| Formula | Symmetry | System | Functional | Remark | Result | expt. |
|---|---|---|---|---|---|---|
| Sc6YN7 | I4/mmm | - | N12 | - | volume 11.5 Å³/atom | - |
| Ti6Mo2Cu3Ni | I4mm | - | HSEsol | - | volume 14.3 Å³/atom | - |
| Y2Ni2Te | P-6m2 | -2% biaxial strain in the (0001) plane | v2-sregTM | - | calculated band gap 0.00 eV | - |
| ZrNbTiN3 | P6322 | - | DFT-r2SCAN | - | phonon-limited resistivity at 300 K 54.2 μΩ cm | - |
| TiVN | P4/nmm | - | r²SCAN+rVV10 | - | density of states within about 0.2 eV of the Fermi level 0.447 states/eV per atom | - |
| Sr3MgO | Pm-3m | - | DFT-PBEsol | - | lowest optical phonon at the zone centre (negative if imaginary) 88.81 cm⁻¹; electron-phonon coupling constant λ 0.256; electrons' mean free path at 300 K 6.643 nm | - |
| TiNb2Mo3 | Cmm2 | - | MACE-MPA-0 (machine-learned potential) | without LO-TO splitting | highest zone-center phonon frequency 228 cm-1 | - |
| Cd3HgS3Te | Cm | - | DFT-PBEsol | - | shear modulus (Hill average) 15.04 GPa; Young's modulus (Hill average) 41.19 GPa; highest zone-centre vibration of the computed cell 275.2 cm⁻¹; Poisson's ratio (Hill average) 0.369; longitudinal speed of sound in a polycrystal 3.518 km/s; transverse speed of sound in a polycrystal 1.602 km/s | - |
| LiAlSe2 | I-42d | - | DFT-HSE06 | - | calculated smallest direct gap 3.968 eV | LiAlSe2 (Pna21): band gap 3.6 eV (powder, optical band gap) |
| SnSTe | P63mc | +2% uniaxial strain along [1-100], other dimensions held | HSE06+D3(BJ) | - | density of states within about 0.2 eV of the Fermi level 0.084 states/eV per atom; energy relative to the unstrained cell 2.826 meV/atom; uniaxial stress, positive in tension 1.832 GPa | - |
| Ba2CaWO6 | C2/m | -1% uniaxial strain along [001] | DFT-r2SCAN | - | lattice constant a 10.26 Å; lattice constant b 5.956 Å; lattice constant c 5.903 Å; density 6.683 g/cm³; mean distance to the nearest neighbour 2.127 Å; shortest distance from Ba to its first shell of neighbours 2.759 Å | - |
| ScSi | Pnma | - | DFT-r2SCAN | - | formation energy -0.87 eV/atom | - |
| LaYO2H2 | P-4m2 | 1 + 1 superlattice | DFT-PBEsol | - | mean electron effective mass 0.60 m_e | - |
| half-Heusler ScPdSb | - | +1% biaxial strain in the (001) plane | PBEsol+DMFT | - | largest lasting moment of a d shell in the paramagnet 0.000 μB; largest instantaneous moment of a d shell 0.733 μB | - |
| CdHgS2 | I-42d | +1.5% biaxial strain in the (100) plane | DFT-r2SCAN | without LO-TO splitting | highest zone-center phonon frequency 280 cm-1 | - |
| Ta3Ru4Cu | Pmmm | - | HISS | - | calculated band gap 0.00 eV | - |
| Au3SiF7 | Cm | - | DFT-r2SCAN | doubtful | hole mass (harmonic mean over directions) 1.600 m_e | - |
| InSnSb | P3m1 | -0.75% uniaxial strain along [0001] | DFT-HSE06 | doubtful | mean Fermi velocity 10.13 10⁵ m/s | - |
| B3AlN2As2 | Cm | - | TM | - | volume 10.9 Å³/atom | - |
| Lu2S3 (lutetium sulfide) | Fddd | on the lattice of Y2S3 | HISS | - | calculated smallest direct gap 3.306 eV | - |
| hexagonal ZrP | P63/mmc | - | DFT-HSE06 | - | density of states within about 0.2 eV of the Fermi level 0.242 states/eV per atom | - |
| ScGaAlN3 | I4mm | - | DFT-HSE06 | - | calculated band gap 1.97 eV | - |
| In2B2P3As | P-4m2 | - | DFT-HSE06 | - | shear modulus (Hill average) 48.74 GPa; Young's modulus (Hill average) 125.7 GPa; elastic constant C11 177.5 GPa; elastic constant C12 41.19 GPa; elastic constant C13 65.91 GPa; elastic constant C33 200.9 GPa | - |
| CaWO3 | R-3c | - | MACE-MPA-0 (machine-learned potential) | - | lowest optical phonon at the zone centre (negative if imaginary) -300.4 cm⁻¹ | - |
| Cs2TaOBrF4 | I4mm | - | WC | - | hole mass (harmonic mean over directions) 1.661 m_e; elastic constant C11 37.02 GPa; elastic constant C12 10.18 GPa; elastic constant C13 6.27 GPa; elastic constant C33 9.17 GPa | - |
| AlInGaBAs4 | Pm | - | PBEsol+D4 | doubtful: the gap is so narrow that the bands may be inverted | hole mass (harmonic mean over directions) 0.112 m_e | - |
| LaGa2Cu3O6 | C2/m | - | DFT-r2SCAN | - | formation energy -1.78 eV/atom | - |
| Zn3CdO4 | Pmmm | - | RPA@r²SCAN | - | formation energy -1.50 eV/atom | - |
| rhombohedral Se | R-3 | at 8 GPa | vdW-DF3-opt2 | - | calculated band gap 0.24 eV | Se (rhombohedral (Se6 rings), R-3) at ambient pressure: band gap 1.9 eV |
| Co2AlSi | P4/mmm | - | SevenNet-0 (machine-learned potential) | - | elastic constant C44 103.2 GPa; Poisson's ratio (Hill average) 0.326; longitudinal speed of sound in a polycrystal 6.213 km/s; transverse speed of sound in a polycrystal 3.160 km/s; elastic Debye temperature 470.8 K | - |
| Cs4AuBr3 | Cmmm | - | DFT-PBEsol | - | volume 46.4 Å³/atom | - |
| CsAgAlF6 | C2 | - | optB88-vdW | doubtful: it includes the strain energy of another functional's geometry | formation energy -2.75 eV/atom | - |